Calculated properties

r²SCAN run on Pt3Ni4Ge4 [P3m1, no. 156], Fe-on-Pt substitution (14-fold site), substituted fraction x = 1/9 finished: lattice constant a = 3.951 Å, lattice constant c = 11.41 Å, mean distance from the doped site to its 14 nearest neighbours = 2.681 Å, change in volume per atom = -0.872 %
GGA-PBEsol run on RuTlF6 [R-3m, no. 166] finished: lattice constant a = 7.683 Å, lattice constant c = 7.500 Å, density = 5.450 g/cm³, mean distance to the nearest neighbour = 2.000 Å, shortest distance between two atoms = 1.866 Å
r²SCAN run on Mg5ZnN4 [Pmmn, no. 59] finished: lattice constant a = 6.704 Å, lattice constant b = 7.053 Å, lattice constant c = 5.134 Å
r²SCAN run on chalcopyrite CdGeP2 [I-42d, no. 122] finished: lattice constant a = 5.761 Å, lattice constant c = 10.83 Å, density = 4.564 g/cm³, mean distance to the nearest neighbour = 2.393 Å, mean distance from P to its 4 nearest neighbours = 2.451 Å [observed: a = 5.74, c = 10.776 Å (chalcopyrite, 298 K), density 4.48 g/cm³ (chalcopyrite)]
GGA-PBEsol run on CrIr3 [Pm-3m, no. 221], vanadium-on-Cr substitution, substituted fraction x = 1/8 finished: lattice constant a = 3.779 Å, mean distance from the doped site to its 12 nearest neighbours = 2.676 Å, change in volume per atom = 0.194 %
r²SCAN run on TiRuIrSn [I-4m2, no. 119], Bi-on-Sn substitution, substituted fraction x = 1/8 finished: lattice constant a = 4.220 Å, lattice constant c = 7.047 Å, mean distance from the doped site to its 12 nearest neighbours = 2.862 Å, change in volume per atom = 0.717 %
r²SCAN run on Co3Ni8 [C2/m, no. 12], Zn-on-Co substitution (next to 4 Co and 8 Ni), doped with 16.7% zinc finished: lattice constant a = 7.851 Å, lattice constant b = 3.482 Å, lattice constant c = 8.864 Å, mean distance from the doped site to its 12 nearest neighbours = 2.496 Å, change in volume per atom = 0.755 %
GGA-PBEsol run on In7Sn3 [P63mc, no. 186] finished: lattice constant a = 10.25 Å, lattice constant c = 5.876 Å
r²SCAN run on Ni2GeSi [Pmc21] finished: lattice constant a = 3.377 Å, lattice constant b = 5.707 Å, lattice constant c = 5.229 Å, density = 7.188 g/cm³, mean distance to the nearest neighbour = 2.292 Å, shortest distance between two atoms = 2.268 Å
r²SCAN run on H4MnAs3NS6 [R3, no. 146] finished: lattice constant a = 9.263 Å, lattice constant c = 11.11 Å [observed: a = 9.187, c = 10.854 Å (93 K, diffraction)]
r²SCAN run on Ga5Al2P3Sb4 [Cm], Zn substituting for Ga (site 3 of 5), 1 in 15 finished: lattice constant a = 7.143 Å, lattice constant b = 4.124 Å, lattice constant c = 23.90 Å, mean distance from the doped site to its 4 nearest neighbours = 2.567 Å, change in volume per atom = -0.508 %
GGA-PBEsol run on Y5RuAg4, film, in (101) orientation,, ~10 Å thick, indexed on the ordered crystal's axes finished: lattice constant a = 3.500 Å, lattice constant b = 18.40 Å, mean distance to the nearest neighbour = 2.936 Å, height between the outermost atoms = 9.925 Å
r²SCAN run on Mo3B2 [P4/mbm, no. 127], Mg-on-Mo substitution (12-fold site), substituted fraction x = 1/18 finished: lattice constant a = 6.007 Å, lattice constant c = 3.153 Å, mean distance from the doped site to its 12 nearest neighbours = 2.634 Å, change in volume per atom = -0.218 %
r²SCAN run on Mg3Au4Zn [P4/mmm, no. 123] finished: lattice constant a = 3.264 Å, lattice constant c = 12.76 Å, density = 11.31 g/cm³, mean distance to the nearest neighbour = 2.796 Å, shortest distance between two atoms = 2.749 Å
r²SCAN run on Ca5MnSe6 [C2/m, no. 12] finished: lattice constant a = 7.174 Å, lattice constant b = 12.43 Å, lattice constant c = 7.172 Å
r²SCAN run on InGa2As2Sb [Cm, no. 8] finished: lattice constant a = 13.94 Å, lattice constant b = 4.219 Å, lattice constant c = 5.981 Å
r²SCAN run on TaV2Ga [P4/mmm, no. 123], Si-on-Ga substitution, substituted fraction x = 1/8 finished: lattice constant a = 3.205 Å, lattice constant c = 5.711 Å, mean distance from the doped site to its 14 nearest neighbours = 2.820 Å, change in volume per atom = -0.512 %
r²SCAN run on beta-Nb2C, Sc-on-Nb substitution, substituted fraction x = 1/18 finished: lattice constant a = 5.436 Å, lattice constant c = 4.970 Å, mean distance from the doped site to its 3 nearest neighbours = 2.257 Å, change in volume per atom = 0.750 %
r2SCAN+D3(BJ) run on PtSSe [R-3m] finished: lattice constant a = 3.623 Å, lattice constant c = 32.06 Å
r²SCAN run on ScPd4As2 [P42/mnm, no. 136] finished: lattice constant a = 7.606 Å, lattice constant c = 4.029 Å, density = 8.840 g/cm³, mean distance to the nearest neighbour = 2.509 Å, shortest distance between two atoms = 2.450 Å
r²SCAN run on BaNb7O9 [P4/mmm, no. 123], Cl-on-O substitution (site 1 of 4), substituted fraction x = 1/18 finished: lattice constant a = 4.215 Å, lattice constant c = 12.78 Å, mean distance from the doped site to its 2 nearest neighbours = 2.428 Å, change in volume per atom = 3.381 %
r²SCAN run on BaAgBi [P4/nmm, no. 129], Au-on-Ag substitution, substituted fraction x = 1/8 finished: lattice constant a = 5.071 Å, lattice constant c = 7.751 Å, mean distance from the doped site to its 4 nearest neighbours = 3.038 Å, change in volume per atom = 0.025 %
r²SCAN run on Ba2Pt4Ga3Sb [C222], Zn substituting for Pt (site 1 of 3), 1 in 12 finished: lattice constant a = 6.525 Å, lattice constant b = 6.539 Å, lattice constant c = 10.24 Å, mean distance from the doped site to its 4 nearest neighbours = 2.637 Å, change in volume per atom = 0.424 %
r²SCAN run on Ba3Ta4O12 [Im-3m], S substituting for O, 4.17% S finished: lattice constant a = 8.147 Å, mean distance from the doped site to its 2 nearest neighbours = 2.325 Å, change in volume per atom = 2.107 %
r²SCAN run on HgZn3Se4 [Pmn21, no. 31], Ag-on-Hg substitution, substituted fraction x = 1/4 finished: lattice constant a = 8.098 Å, lattice constant b = 7.067 Å, lattice constant c = 6.727 Å, mean distance from the doped site to its 4 nearest neighbours = 2.618 Å, change in volume per atom = -0.802 %
r2SCAN+rVV10 run on W2Mo2Se3Te5 [P3m1, no. 156] finished: lattice constant a = 3.454 Å, lattice constant c = 27.59 Å
r²SCAN run on Cu2ZnGeS2Te2 [Fmm2] finished: lattice constant a = 7.925 Å, lattice constant b = 8.092 Å, lattice constant c = 11.30 Å
r2SCAN+rVV10 run on PbO [I4/m] finished: lattice constant a = 10.19 Å, lattice constant c = 3.454 Å
r²SCAN run on ZrGaSe [P4/nmm] finished: lattice constant a = 3.684 Å, lattice constant c = 8.575 Å
r²SCAN run on Cu2Al3 [P-3m1, no. 164], Sn-on-Cu substitution, substituted fraction x = 1/12 finished: lattice constant a = 4.119 Å, lattice constant c = 5.214 Å, mean distance from the doped site to its 11 nearest neighbours = 2.945 Å, change in volume per atom = 5.457 %
r²SCAN run on La2ZnGa2 [C2/m, no. 12] finished: lattice constant a = 10.89 Å, lattice constant b = 4.643 Å, lattice constant c = 11.14 Å
GGA-PBEsol run on NpFe2Si2 [I4/mmm, no. 139], Cu-on-Fe substitution, substituted fraction x = 1/10 finished: lattice constant a = 3.892 Å, lattice constant c = 9.413 Å, mean distance from the doped site to its 4 nearest neighbours = 2.310 Å, change in volume per atom = 0.653 %